When the gadolinium osmium oxide Gd2OsO7 [Cmcm, no. 63] is calculated with r2SCAN, the net spin moment is 0.00 μB per atom.

When Mo(OH)3·H2O [P1] is calculated with r²SCAN+U+rVV10, the calculated E_gap is 3.63 eV.

We ran r2SCAN on the Ni-Zn compound Ni3Zn [I4/mmm, no. 139] and found that its volume per atom is 11.0 Å³/atom.

When the mercury telluride Hg3Te2 [P21, no. 4] is calculated with r2SCAN, the net spin moment is 0.00 μB per atom.

When the sodium chromium manganese phosphide Na2CrMn3P3 [C2/c, no. 15] is calculated with r2SCAN, the volume per atom is 17.7 Å³/atom.

We ran r2SCAN on the Ba-Pt-Cd compound BaPtCd [Pnma, no. 62] and found that its volume per atom is 26.5 Å³/atom.

When MgO5Te2 [Pbcn, no. 60] is calculated with DD-r²SCANH with spin-orbit coupling, the calculated E_gap is 4.16 eV.

We ran r2SCAN on the lithium indium germanide LiInGe [P63mc, no. 186] and found that its volume per atom is 20.9 Å³/atom.

We ran r2SCAN on Al3InN2O3 [P63mc, no. 186] and found that its net spin moment is 0.00 μB per atom.

We ran r²SCAN+rVV10 on AsMn4RbS3 [Amm2, no. 38] and found that its ΔE_f is -0.97 eV/atom.

We ran r2SCAN on FeLiO8S2 [P21/c, no. 14] and found that its maximum local magnetic moment is 3.97 Bohr magnetons, its J_s is 0.00 T and its E(lowest non-FM order) − E(FM) is -25 meV per magnetic atom. In the lab, FeLiO8S2 (P21/c) shows an ordered moment of 4.33 μB (for Fe, 1.85 K, neutron powder diffraction).

We ran PBE on the titanium palladium antimonide Ti5PdSb2 [I4/mcm, no. 140] and found that its mass per unit volume is 6.80 g/cm3, its decomposition energy ΔE_d (compound minus competing phases) is 3 meV/atom, its cohesive energy per atom is 4.93 eV/atom and its electronic DOS g(E_F) is 1.36 per eV per atom.

When Ruddlesden–Popper Cl2Cs2I2Pb is calculated with PBE, the volume per atom is 46.2 Å³/atom.

When F2NeOV [P4mm, no. 99] is calculated with r2SCAN, the volume per atom is 11.4 Å³/atom.

When the manganese oxide MnO [P3, no. 143] is calculated with r²SCAN+U, the maximum local magnetic moment is 4.01 Bohr magnetons, the J_s is 0.00 T and the E(lowest non-FM order) − E(FM) is -130.8 meV per magnetic atom. As measured, MnO (Fm-3m) has an ordered moment of 5 μB (for Mn, neutron diffraction).

We ran PBE on NNb2Te2 [R-3m, no. 166] and found that its ΔE_f is -0.57 eV/atom.

We ran PBE on the scandium titanium hydride ScTi3H6 [R-3m, no. 166] and found that its volume per atom is 8.9 Å³/atom.

When the radium barium uranium oxide Ra2BaUO6 [P21/c, no. 14] is calculated with PBEsol, the volume per atom is 18.7 Å³/atom.

When the cesium indium niobium selenide Cs2InNbSe4 [C2, no. 5] is calculated with r²SCAN+rVV10, the volume per atom is 38.3 Å³/atom.

When the palladium chromium oxide PdCrO4 [Cmmm, no. 65] is calculated with r2SCAN, the maximum local magnetic moment is 1.56 Bohr magnetons, the J_s is 0.00 T and the E(lowest non-FM order) − E(FM) is -21 meV per magnetic atom.

We ran r²SCAN+U on the rubidium sodium nickel fluoride RbNa2NiF6 [P-1, no. 2] (remark: the magnetic order is undecided) and found that its maximum local magnetic moment is 0.91 Bohr magnetons, its J_s is 0.09 T and its E(lowest non-FM order) − E(FM) is 0.0 meV per magnetic atom.

When K2CdGeO4 [I-4] is calculated with r²SCANh, the ΔE_f is -1.76 eV/atom.

We ran r²SCAN+U on the lithium nickel manganese oxide LiNiMnO4 [P2/m, no. 10] (remark: the magnetic order is undecided) and found that its maximum local magnetic moment is 2.64 Bohr magnetons, its J_s is 0.68 T and its E(lowest non-FM order) − E(FM) is 0.0 meV per magnetic atom.

We ran r2SCAN on the Co-Ir-Pd compound CoIr2Pd2 [R-3m, no. 166] and found that its maximum local magnetic moment is 2.24 Bohr magnetons, its J_s is 0.00 T, its magnitude of the spin polarization at the Fermi level is 0.0 % and its E(lowest non-FM order) − E(FM) is -33 meV per magnetic atom.

When the Ba-Pt-Ga compound BaPt2Ga [P63/mmc, no. 194] is calculated with r2SCAN, the net spin moment is 0.00 μB per atom.

When BaFe2Te3 [Amm2] is calculated with r²SCAN+rVV10, the net spin moment is 0.00 μB per atom.

When the Ta-Ir compound Ta3Ir5 [Cmmm, no. 65] is calculated with PBE, the volume per atom is 15.7 Å³/atom.

When the cesium tin phosphide Cs2SnP2 [Ibam, no. 72] is calculated with PBE, the mass per unit volume is 3.84 g/cm3, the decomposition energy ΔE_d (compound minus competing phases) is 33 meV/atom and the cohesive energy per atom is 2.71 eV/atom.

We ran r²SCAN+U+rVV10 on the vanadium technetium chloride VTcCl6 [P-31c, no. 163] and found that its ΔE_f is -1.25 eV/atom.

We ran the RPA on the volume (on PBEsol's orbitals) on monoclinic Cu2SiS3 [Cc] and found that its RPA equilibrium volume is 17.59 Å³/atom.

When MnCrS2 [C2/m] is calculated with r²SCAN+rVV10, the ΔE_f is -0.97 eV/atom.

When the hafnium nickel gallium silicide Hf3Ni3GaSi2 [P-62m, no. 189] is calculated with r2SCAN, the net spin moment is 0.00 μB per atom.